Calculated properties

According to PBE, Hg2ZnCdTe4 (I-42m) has an E_f of -0.3 eV atom⁻¹.
According to LDA, a two-dimensional (2D) nanosheet of ZrSSe (R3m) (3 layers) (remark: doubtful) has a conduction band minimum below the vacuum level of 5.9 eV.
At the PBE level, the (100) surface of TiVO4 (Cmmm) (9.8 Å film) shows a vacuum work function of 5.9 eV.
According to PBE, the (11-20) surface of AlYO3 (P3m1) (8.3 Å film) has a calculated band-gap energy of 2.4 eV.
According to PBEsol, a neutral Ni_{Fe} center in FeNiP (P-62m) (27-atom cell) has an electronic density of states near the Fermi level (within about 0.4 eV) of 0.584 states/eV per atom, a spin polarization near EF of -48.27 %, a M_tot per cell of 8.973 μ_B and a largest atomic spin magnetic moment of 1.300 μ_B.
According to PBEsol, a Sb_{Ge} center (site 2 of 2) in Ge5HfN8 (I-4) (1 in 10) (remark: doubtful) has a M_tot per cell of 0.406 μ_B and a largest atomic spin magnetic moment of 0.068 μ_B.
At the PBEsol level, the (11-20) surface of B2AsSb (P3m1) (3.6 Å film) (remark: doubtful: it includes the strain energy of another functional's geometry) shows a γ_surf of 1.0 J m-2.
According to PBEsol, a neutral V_{Ti} center in NiTi2 (Fm-3m) (24-atom cell, Ni-rich) has a formation enthalpy of 1.5 eV.
According to SevenNet-0 (machine-learned potential), a neutral Ga vacancy (site 2 of 2) in Lu3GaO6 (R-3) (40-atom cell, from the pure elements) has a formation enthalpy of 8.9 eV.
According to MACE-MPA-0+D3(BJ) (machine-learned potential), the (100) surface of ordered Ga0.2Al0.8P (Imm2) (3.9 Å film) has a γ_surf of 1.0 J m-2.
According to rev-vdW-DF2, a two-dimensional (2D) nanosheet of YVS6 (Pm) (1 layer) (remark: doubtful) has a vacuum work function of 6.0 eV.
At the PET-OMAD-S (machine-learned potential) level, the (11-20) surface of NaBiS2 (R-3m) (12.2 Å film) shows a γ_surf of 0.5 J m-2.
According to PBEsol, ordered AlP0.75As0.25 (Amm2) has a calculated maximum bandgap in the neighbourhood of the Fermi energy of 1.200 eV and a calculated E_gap (HOMO-LUMO) of 1.200 eV.
At the LDA level, the (100) surface of MgGeO3 (C2/m) (5.3 Å film) shows a conduction band minimum below the vacuum level of 5.0 eV.
At the WC level, L12 Fe3Pt (Pm-3m) shows a net magnetic moment μ of 1.9 μB/atom. Measurements on Fe3Pt (Pm-3m) find a saturation moment per atom of 2.15 μB.
According to PBEsol, the (10-10) surface of wurtzite ZnSe (13.8 Å film) has a γ_surf of 0.4 J m-2. Experiment gives ZnSe (F-43m) a surface energy of 0.6 J/m² ((110) face, fracture energy, fracture experiments).
At the vdW-DF-C09 level, RhCo2 (P-6m2) (remark: doubtful: it includes the strain energy of another functional's geometry) shows an E_f of 0.1 eV atom⁻¹.
According to SevenNet-l3i5 (machine-learned potential), a Sn_{Ga} center in Th2GaH4 (I4/mcm) (1 in 6) has a substitution energy of -0.2 eV.
According to MACE-MPA-0 (machine-learned potential), a neutral V_{Se} center in Cd2HgS2Se (P3m1) (under +1.6% of biaxial strain in the (0001) plane (on the ordered crystal's own axes), 24-atom cell, from the pure elements) has a formation enthalpy of 1.4 eV.
According to PBE, the (10-10) surface of wurtzite InSb (P63mc) (4.0 Å film) has a conduction band minimum below the vacuum level of 3.8 eV. When InSb (cubic, F-43m) is measured, the electron affinity is 4.59 eV.
At the PBE level, the (100) surface of Na3VO4 (I-42m) (12.5 Å film) (remark: doubtful: it includes the strain energy of another functional's geometry) shows a γ_surf of 0.8 J m-2.
At the PBEsol level, the (100) surface of Ni2InSb (Pmn21) (7.6 Å film) shows an electronic density of states near the Fermi level (within about 0.2 eV) of 0.493 states/eV per atom.
According to PBE, a neutral V_{Se} center (next to 3 W) in ordered W0.5Mo0.5Se2 (P-6m2) (24-atom cell, from the pure elements) (remark: doubtful: it includes the strain energy of another functional's geometry) has a formation enthalpy of 2.7 eV.
According to PBEsol, a (110) film of RuNiAl2 (about 10 Å thick) has a lattice constant a of 4.201 angstrom, a b lattice parameter of 5.675 angstrom, a mean nearest-neighbour (NN) spacing of 2.487 angstrom and a thickness t measured between outermost atomic centres of 8.430 angstrom.
At the LDA level, a neutral Zn vacancy in Mg2ZnO3 (P-3m1) (48-atom cell) (remark: doubtful: the moment doesn't fit the electron count, so bands are partly filled on this k-mesh) shows a M_tot per cell of 1.648 μ_B and a largest atomic spin magnetic moment of 0.192 μ_B.
At the revPBE level, the (11-20) surface of Zn2STe (P3m1) (8.1 Å film) shows a conduction band minimum below the vacuum level of 3.3 eV.
According to LDA, the (001) surface of TiAl4 (Immm) (21.1 Å film) has a vacuum work function of 4.7 eV.
At the PBE level, Fe2CoPd (P4/mmm) shows a lattice constant a of 2.747 angstrom and a unit-cell parameter c of 6.744 angstrom.
At the PBE level, the (100) surface of Ca3GaAl2Sb (Imm2) (6.5 Å film) shows a mean nearest-neighbour (NN) spacing of 2.842 angstrom, a separation of the film's two opposite outermost atomic planes of 4.964 angstrom and a closest atom–atom distance of 2.508 angstrom.
According to PBEsol, Ti substituting for Mg in LiMgPtSn (F-43m) (1 in 8) (remark: doubtful) has a substitution energy of -0.1 eV.
According to PBEsol, the (110) surface of tetragonal CrB (I41/amd) (4.1 Å film) has a vacuum work function of 5.1 eV. As measured, CrB (Cmcm) has a work function of 3 eV (thermionic emission).
At the r²SCAN level, the (0001) surface of Pt2Bi3Sb (R-3) (11.9 Å film) shows an electronic density of states near the Fermi level (within about 0.2 eV) of 0.565 states/eV per atom.